Calculated properties

- CMo2Zn in P-6m2, No. 187: mBEEF cell volume per atom 12.9 Å3/atom
- InO6Sr2Ta in C2/m, No. 12: r2SCAN meta-GGA cell volume per atom 13.5 Å3/atom; vs experiment: volume = 13.61 Å³/atom (diffraction)